Calculated properties

Experimentally, Te (P3121) has a bulk modulus of 23 GPa (298 K, isothermal).
Task: estimate the PBEsol+D4 result for trigonal Te [P3121].
Answer: bulk modulus 44 GPa

Task: estimate the GGA-PBE result for C15 Mg2La [Fd-3m].
Answer: bulk modulus 36 GPa

Measurements on ZnO (hexagonal, P63mc) find a bulk modulus of 143 GPa (293 K, polycrystal average from single-crystal data).
Q: What does MACE-MPA-0+D3(BJ) (machine-learned potential) give for zinc(II) oxide (ZnO) [F-43m, #216]?
A: The bulk modulus is 138 GPa.

When Pd (Fm-3m) is measured, the bulk modulus is 195.4 GPa (0 K, low-temperature limit).
Q: What does r2SCAN meta-GGA give for fcc palladium?
A: The bulk modulus is 186 GPa.

Task: estimate the SevenNet-l3i5 (machine-learned potential) result for Sr₄AuInN₂ [Amm2, #38].
Answer: bulk modulus 40 GPa

Q: What does GGA-PBEsol give for TiMoRu₂ [P4/mmm, #123]?
A: The bulk modulus is 267 GPa.

Measurements on AlPO4 (α-quartz type, P3121) find a bulk modulus of 29.3 GPa (298 K, adiabatic, Hill average from single-crystal constants, ultrasonic pulse).
Task: estimate the PET-OMAD-S (machine-learned potential) result for aluminum orthophosphate (AlPO₄) [I-4, #82].
Answer: bulk modulus 19 GPa

Q: What does GGA-PBE give for BaCd2Sb2 [P-3m1]?
A: The bulk modulus is 42 GPa.

Task: estimate the r²SCAN+D3(BJ)-ATM result for ordered In₀.₂Sc₀.₈N [I4/m, #87].
Answer: bulk modulus 211 GPa

Task: estimate the PET-OMAD-S (machine-learned potential) result for TiAgSi₂ [P4/nmm, #129].
Answer: bulk modulus 129 GPa

Task: estimate the MACE-MPA-0 (machine-learned potential) result for YHg [Pm-3m, #221] (in the CaHg lattice).
Answer: bulk modulus 46 GPa

Q: What does MACE-MPA-0 (machine-learned potential) give for Pb2SSe [Imma]?
A: The bulk modulus is 46 GPa.

Task: estimate the PET-OMat-S (machine-learned potential) result for TiNbMoAl [F-43m].
Answer: bulk modulus 160 GPa

Q: What does PET-OMAD-S (machine-learned potential) give for NaLiSc2Te4 [P4/mmm]?
A: The bulk modulus is 50 GPa.

Task: estimate the GGA-PBEsol result for TiNbAl₆ [P4/mmm, #123].
Answer: bulk modulus 122 GPa

Task: estimate the PET-OMat-S (machine-learned potential) result for In₂Ga₂P₃Bi [Cm, #8].
Answer: bulk modulus 52 GPa

Task: estimate the MACE-MPA-0 (machine-learned potential) result for Cu₄In₇Sn [P-43m, #215].
Answer: bulk modulus 55 GPa

Q: What does MACE-MPA-0 (machine-learned potential) give for GaB₂N₂P [P3m1, #156]?
A: The bulk modulus is 199 GPa.

Q: What does MACE-MPA-0 (machine-learned potential) give for ordered HfMo₀.₅W₀.₅Si₄ [C222, #21]?
A: The bulk modulus is 186 GPa.

Task: estimate the PET-OMat-S (machine-learned potential) result for Au5Ag3Sn8 [P-3m1].
Answer: bulk modulus 64 GPa

Q: What does SevenNet-0 (machine-learned potential) give for ordered Mg₀.₄Zn₀.₆O [R3m, #160]?
A: The bulk modulus is 123 GPa.

Task: estimate the PET-OMat-S (machine-learned potential) result for Ga₃Al₃P₄As₂ [Pmm2, #25].
Answer: bulk modulus 73 GPa

Q: What does SevenNet-l3i5 (machine-learned potential) give for Hf₂CN [P4/mmm, #123]?
A: The bulk modulus is 259 GPa.

When SiC (β (cubic), F-43m) is measured, the bulk modulus is 224 GPa.
Task: estimate the DFT-LDA result for 2H-SiC [P63mc] (started as wurtzite).
Answer: bulk modulus 228 GPa